Calculated properties

At the OFR2 level, Sr2NH in Fd-3m (remark: doubtful: it includes the strain energy of another functional's geometry) shows an E<sub>form</sub> of -0.75 eV atom⁻¹.

At the HSE06 hybrid DFT level, Pb3HgZn3S7 in R3m shows a calculated density of 5.550 g cm⁻³, a mean NN distance of 2.504 Å, an a of 3.991 Å, a cell length c of 80.86 Å and an average of the 4 shortest interatomic distances from the Pb site of 2.859 Å.

According to HSE06 hybrid DFT, TlZn<sub>2</sub>I<sub>5</sub> in C2 has an average electron effective mass of 0.85 m0.

According to r2SCAN+rVV10, Co<sub>2</sub>IrNi<sub>3</sub>Ga<sub>2</sub> in P-4m2 has a density of states within about 0.2 eV of the Fermi energy of 0.565 states/eV per atom, a near-E<sub>F</sub> spin polarization of -46.25 % and a largest on-site spin moment of 1.773 μ_B.

According to GGA-PBEsol, Ca<sub>3</sub>SiO in Imma (-1% uniaxial strain along [010]) has a strain energy of 0.833 meV/atom and a stress along the uniaxial loading direction (positive for tension) of -1.239 GPa.

According to HSE06 hybrid DFT, CsAgAu<sub>2</sub>Se<sub>2</sub> in C2/m (+0.8% biaxial strain in the (001) plane) has a calculated min. direct gap of 3.004 eV, a harmonic mean of the directional hole effective masses of 0.562 m0, a strain energy of 0.271 meV/atom and a mean in-plane normal stress in the tension-positive convention of 0.111 GPa.

As measured, unstrained ZrS3 (P21/m) has a band gap of 2.0 eV (roughly, at an unstated temperature). According to SCAN0, zirconium trisulfide in P2<sub>1</sub>/m (-1.5% uniaxial strain along [001]) has a calculated energy gap of 2.94 eV.

At the GGA-PBEsol level, Rb<sub>3</sub>MnCl<sub>5</sub> in I4/mcm shows a wavenumber of the lowest-lying optical phonon at the Brillouin zone centre (negative if imaginary) of 30.23 1/cm.

At the rVV10 level, Hf2TaS5Te in P3m1 shows an E<sub>form</sub> of -1.31 eV atom⁻¹.

According to r2SCAN+rVV10, chloranil (C<sub>6</sub>Cl<sub>4</sub>O<sub>2</sub>) (-1.5% biaxial strain in the (001) plane) has a harmonic mean of the directional hole effective masses of 2.244 m0.

According to TASK, GeNiSi in Pnma has a density of states within about 0.4 eV of the Fermi energy of 0.282 states/eV per atom.

According to r2SCAN meta-GGA, CrRh5 in Cmmm has a net magnetization of 0.13 Bohr magnetons per atom.

In the lab, unstrained CrB (orthorhombic, Bf type, Cmcm) shows a band gap of 0 eV (metallic, no gap). At the HSE06 hybrid DFT level, orthorhombic chromium monoboride (+3% shear strain between [001] and [010]) shows a calculated energy gap of 0.00 eV.

At the r2SCAN meta-GGA level, BaLa<sub>2</sub>MnS<sub>5</sub> in I4/mcm (spins ferromagnetic) shows an E<sub>form</sub> of -2.23 eV atom⁻¹.

At the r2SCAN meta-GGA level, Ti<sub>3</sub>VN<sub>4</sub> in Cmmm (-0.75% biaxial strain in the (001) plane) shows an atomic volume of 9.2 Å3/atom.

According to r2SCAN meta-GGA, Sr2LaWO6 in C2/m (+1% biaxial strain in the (001) plane, other dimensions held) has a mean NN distance of 2.140 Å, a shortest bond length from W to its first coordination sphere of 1.973 Å and a first-shell W bond distance (max.) of 1.986 Å.

According to SevenNet-0+D3(BJ) (machine-learned potential), ScAl3P4S12Se4 in P1 has a B<sub>0</sub> of 27 GPa.

At the r2SCAN meta-GGA level, FeSeO in P2<sub>1</sub>/c shows an atomic volume of 11.9 Å3/atom.

At the PBEsol+SOC level, Mn<sub>2</sub>CoMg in F-43m (remark: not the ground state) shows a density of states within about 0.2 eV of the Fermi energy of 1.026 states/eV per atom, a largest on-site spin moment of 3.402 μ_B and a maximum on-site orbital magnetic moment (absolute value) of 0.073 μ_B.

According to r2SCAN meta-GGA, thortveitite-type manganese pyroarsenate (spins alternating (001) planes) has a calculated energy gap of 1.35 eV.

At the GGA-PBEsol level, TaRu<sub>8</sub> in I4/mmm shows an atomic volume of 13.8 Å3/atom.

At the PET-OMat-S (machine-learned potential) level, RePd<sub>5</sub>Sn in P4/mmm shows a wavenumber of the lowest-lying optical phonon at the Brillouin zone centre (negative if imaginary) of 99.69 1/cm.

At the DD-r2SCANH level, RbAgSiCl6 in P312 (at 1 GPa) shows a threshold energy for strong absorption (10 per micrometer) of 8.220 eV, a reflectance at 589 nm of 5.624 %, an index of refraction at 589 nm of 1.622, an optical extinction coefficient at a wavelength of 589 nm of 0.000, an index of refraction at 193 nm of 1.788 and an optical extinction coefficient at a wavelength of 193 nm of 0.009.

According to HSE06 hybrid DFT, SrRhO<sub>6</sub>Br in P312 (remark: doubtful: two programs disagree under PBEsol) has a calculated min. direct gap of 2.915 eV.